At the HSE06 level, the Mo-Ru-Ir-Rh compound Mo2Ru3Ir2Rh (space group #38) shows a volume of 13.8 Å³ per atom. According to PBEsol, Sr3Al2As4 (strontium aluminum arsenide) (space group #15) (+1.5% biaxial strain in the (100) plane, other dimensions held) (remark: doubtful) has a static dielectric constant of 18.6. According to PBEsol0, In2CdF4 (indium cadmium fluoride) (space group #139) (+2.4% biaxial strain in the (001) plane) has a calculated smallest direct gap of 2.476 eV. At the PET-MAD-S 1.6+D3(BJ) (machine-learned potential) level, SbS2 (space group #12) shows a formation energy of -0.33 eV per atom. At the MN12-SX level, CsKBe2Br6 (cesium potassium beryllium bromide) (space group #8) (+1.5% biaxial strain in the (100) plane) shows a calculated smallest direct gap of 4.838 eV. At the r²SCAN+rVV10 level, the W-Co-Al compound WCo3Al2 (space group #123) (-0.75% biaxial strain in the (001) plane) shows a volume of 11.5 Å³ per atom. According to r2SCAN, ZnTe (space group F-43m) (+1.6% uniaxial strain along [111]) has a volume of 28.8 Å³ per atom. In the lab, unstrained ZnTe (F-43m) shows a volume of 28.08 Å³/atom (diffraction). According to PET-OMAD-S (machine-learned potential), Sn2Si5Ge (space group #6) has a formation energy of 0.12 eV per atom. At the rSCAN level, Ba2AlTaO6 (barium aluminum tantalum oxide) (space group #225) (remark: doubtful) shows a hole mass (harmonic mean over directions) of 1.216 m_e. At the r2SCAN level, RaGaO6I (space group P312) shows an electron effective mass of 0.50 electron masses. At the PBEsol level, the Pt-Cu-Al compound Pt2CuAl (space group #65) shows a formation energy of -0.66 eV per atom. At the PBEsol level, Sc2NbVO7 (scandium niobium vanadium oxide) (space group #8) shows a transverse speed of sound in a polycrystal of 3.359 km/s and an elastic Debye temperature of 474.9 K.